formula  symmetry  system  theory  result  expt.
CoIn2  I4/mcm  -  PBEsol  volume 18.3 Å³/atom  CoIn2 (Fddd): volume 18.46 Å³/atom (diffraction)
tetragonal Al2BaSi2  I4/mmm, no. 139  (101) face, 8.0 Å film  LDA  work function 4.06 eV  -
MoIr7  Fm-3m  Ag substituting for Ir (next to 12 Ir), 1 in 28  r2SCAN  density of states within about 0.4 eV of the Fermi level 0.782 states/eV per atom  -
orthorhombic BiCuCa  Pnma, no. 62  -  PBEsol  formation energy -0.49 eV/atom  -